Calculated properties

Compound	Space group	Case	Functional	Remark	Result	experimental value
RbLiHgF6	P312	-	WC	-	volume 17.7 Å³/atom	-
MgAl2S4 (magnesium thioaluminate)	R-3m	-	r²SCAN+D3(BJ)	-	volume 20.3 Å³/atom	MgAl2S4 (Pnma): volume 19.10 Å³/atom (diffraction)
Zr3In2Si	P4/mmm	-	PET-OMat-S (machine-learned potential)	without LO-TO splitting	highest zone-center phonon frequency 326 cm-1	-
HfZrO4 (hafnium zirconate)	I-4m2	-0.75% biaxial strain in the (001) plane	vdW-DF-C09	-	energy relative to the unstrained cell 1.435 meV/atom; mean in-plane stress, positive in tension -2.146 GPa	-
CdGaAsSe	R3m	on the lattice of CdInAsSe	LMBJ	-	calculated band gap 0.63 eV	-
Rb2MgCdF6	Fm-3m	+1.5% biaxial strain in the (001) plane	r²SCAN+SOC	-	volume 15.4 Å³/atom	-
In3Ga3Se2STe3	P1	-	rVV10	-	calculated band gap 0.17 eV	-
Sr4SSe3	P4/mmm	-	HSE03	without LO-TO splitting	highest zone-center phonon frequency 223 cm-1	-
K6Cd3O	C2/m	-	MACE-MPA-0 (machine-learned potential)	-	formation energy -0.36 eV/atom	-
Al4SnSiSe2	I-4	-	DFT (PBEsol)	-	bulk modulus 56 GPa	-
GeSi3	P-4m2	+1.5% biaxial strain in the (001) plane	DFT (r2SCAN)	-	lowest optical phonon at the zone centre (negative if imaginary) 135.2 cm⁻¹; mean lattice thermal conductivity at 300 K 81.16 W/(m K); lattice thermal conductivity across the c axis at 300 K 88.53 W/(m K); mean lattice thermal conductivity at 300 K with a single isotope of each element 91.22 W/(m K)	Si0.75Ge0.25 (alloy, amorphous): thermal conductivity 0.76 W/(m K) (298 K, sputtered film, out-of-plane), thermal conductivity 0.76 W/(m K) (298 K, cross-plane, sputtered film)
K4OI2	I4/mmm	-	DFT (PBEsol)	-	lowest optical phonon at the zone centre (negative if imaginary) 41.21 cm⁻¹; mean electronic relative permittivity 3.059; long-wavelength refractive index (mean over directions) 1.749	-
CuIn3P2Se2	P-4m2	-	DFT (PBEsol)	-	elastic constant C44 35.74 GPa; Poisson's ratio (Hill average) 0.319; longitudinal speed of sound in a polycrystal 4.359 km/s; transverse speed of sound in a polycrystal 2.245 km/s; elastic Debye temperature 256.8 K	-
AgAlSiS4	I-4	-	DFT (r2SCAN)	-	lowest optical phonon at the zone centre (negative if imaginary) 64.91 cm⁻¹; mean electronic relative permittivity 4.947; long-wavelength refractive index (mean over directions) 2.224; birefringence (extraordinary less ordinary index) -0.015	-
beta-indium(II) selenide	P63/mmc	+2% uniaxial strain along [1-100], other dimensions held	mBEEF	-	calculated smallest direct gap 0.851 eV	unstrained InSe (P63/mmc): band gap 1.28 eV
VAg	P4/nmm	-	vdW-DF	doubtful: it includes the strain energy of another functional's geometry	formation energy 0.28 eV/atom	-
CdIn2GeN4	I-42m	-	DFT (PBEsol)	-	elastic constant C44 90.04 GPa; Poisson's ratio (Hill average) 0.317; longitudinal speed of sound in a polycrystal 5.747 km/s; transverse speed of sound in a polycrystal 2.975 km/s; elastic Debye temperature 409.3 K	-
CuScS2	I-42d	-	DD-PBE0	-	calculated band gap 2.03 eV	CuScS2 (P3m1): band gap 1.8 eV (optical absorption)
Sc2SiGeO7	Cm	-2.25% biaxial strain in the (001) plane	rigid-ion Morse (force field)	-	volume 11.8 Å³/atom	-
AlB2-type niobium diboride	-	+3.6% shear strain between [11-20] and [0001]	PBEsol+DMFT	-	calculated band gap 0.00 eV	unstrained NbB2 (AlB2 type, P6/mmm): band gap 0 eV (a metal, no gap)
BaAlAu2Ga	I-4m2	-	r²SCAN+D3(BJ)-ATM+SOC	-	density of states within about 0.2 eV of the Fermi level 0.542 states/eV per atom	-
ZrO (zirconium(II) oxide)	P-62m	on the lattice of TiO	hybrid DFT (HSE06)	-	density of states within about 0.2 eV of the Fermi level 0.029 states/eV per atom	-
TlZnInI2Br4	C2	-	DFT (r2SCAN)	without LO-TO splitting	highest zone-center phonon frequency 177 cm-1	-
CoCN2 (cobalt cyanamide)	P63/mmc	-3% biaxial strain in the (0001) plane	DFT (PBEsol)	-	volume 8.2 Å³/atom	-
VSb4	C2/c	-	HISS	doubtful: it relaxed to a cell whose proportions differ from the given one's by over 8%	largest spin moment on one atom 2.763 μB	-
CuHg2InTe4	Cm	+1.2% biaxial strain in the (010) plane	DFT (r2SCAN)	without LO-TO splitting	highest zone-center phonon frequency 164 cm-1	-
HfVPtS6	P3m1	on the lattice of HfNbPtS6	rVV10	-	density of states within about 0.2 eV of the Fermi level 0.321 states/eV per atom; spin polarisation near the Fermi level 77.09 %; largest spin moment on one atom 1.173 μB	-
In6WO12	R-3	+1.5% biaxial strain in the (0001) plane	DFT (r2SCAN)	-	energy relative to the unstrained cell 4.509 meV/atom; mean in-plane stress, positive in tension 3.807 GPa	-
Ti2BTe	R-3m	-	hybrid DFT (HSE06)	-	formation energy -0.65 eV/atom	-
wurtzite-stannite Cu2CdSiS4	-	+1.5% uniaxial strain along [010]	DFT (PBEsol)	without LO-TO splitting	highest zone-center phonon frequency 508 cm-1	-
Lu3SeP2	Immm	-	DFT (PBEsol)	-	volume 20.6 Å³/atom	-
Cu2CdSnSe3Te	Cm	-	PET-OMAD-S+D3(BJ) (machine-learned potential)	-	shear modulus (Hill average) 18.63 GPa; Young's modulus (Hill average) 50.87 GPa; Poisson's ratio (Hill average) 0.365; longitudinal speed of sound in a polycrystal 3.780 km/s; transverse speed of sound in a polycrystal 1.740 km/s; elastic Debye temperature 201.3 K	-